Q: What does DFT (PBEsol) give for HfNb2CN2 in P3m1 (+1% biaxial strain in the (11-20) plane)?
A: The calculated energy band gap is 0.00 eV.

Task: estimate the PET-MAD-S 1.6 (machine-learned potential) result for YInSnMoS8 in I-4m2 (P = 3 GPa).
Answer: mean atomic volume 24.2 Å3/atom

Task: estimate the DFT (PBEsol) result for a free-standing 2D crystal of plumbous oxide.
Answer: EA 2.10 eV

Task: estimate the DFT (PBE) result for K2PtH6 in Fm-3m (+1.2% biaxial strain in the (110) plane).
Answer: total energy per atom referenced to zero strain -0.031 meV atom⁻¹ and average in-plane normal stress (+ tensile, − compressive) 0.373 GPa

Q: What does DFT (r2SCAN) give for LiScAlNbO6 in Pm (remark: doubtful)?
A: The hole effective mass mh* harmonically averaged over directions is 4.000 m0.

Task: estimate the DFT-LDA result for α-GaPO4 in P3121 (+3.6% biaxial strain in the (0001) plane, other dimensions held).
Answer: electron band mass 0.50 m0

Q: What does DFT (PBE) give for Y3Cr2Si3 in Cmcm?
A: The heat of formation is -0.54 eV/atom.

Task: estimate the DFT-LDA result for WZrS2Te2 in P-6m2.
Answer: D(E) averaged from about 0.2 eV below to about 0.2 eV above EF 0.517 states/eV per atom

Q: What does MACE-MPA-0 (machine-learned potential) give for PbSi3Ge4 in P-4m2?
A: The heat of formation is 0.12 eV/atom.

Q: What does SCAN give for Sn2GeSi7 in R3m (remark: doubtful: the cell isn't fully relaxed)?
A: The heat of formation is 0.13 eV/atom.

Task: estimate the DFT (PBE) result for Li2HfMoO6 in R3 (remark: doubtful: it includes the strain energy of another functional's geometry).
Answer: heat of formation -2.43 eV/atom

Task: estimate the PBE+D3(BJ) result for W3MoSe8 in Pmm2 (-3% uniaxial strain along [010]) (remark: doubtful).
Answer: electron band mass 0.73 m0

Task: estimate the DFT-LDA result for 4H-germanium in P6_3/mmc (initial symmetry P63/mmc).
Answer: B0 74 GPa
In the lab, Ge (Fd-3m) shows a bulk modulus of 77.2 GPa (isothermal).

Q: What does r²SCAN+rVV10 give for Mo2Pt4NiSi5 in Pm (under uniaxial strain of +2% in the [001] direction)?
A: The calculated energy band gap is 0.00 eV.

Q: What does DFT (PBE) give for α-gallium sesquioxide in R-3c (+1% equibiaxial strain in (0001))?
A: The mean atomic volume is 10.2 Å3/atom.
When unstrained Ga2O3 (C2/m) is measured, the volume is 10.44 Å³/atom (273 K, diffraction).

Task: estimate the DFT (PBE) result for Pb2TeS in P4/mmm (applied [110]–[001] shear of +5.4%).
Answer: lowest Γ-point phonon frequency excluding acoustic modes (imaginary reported as negative) -100.5 cm^-1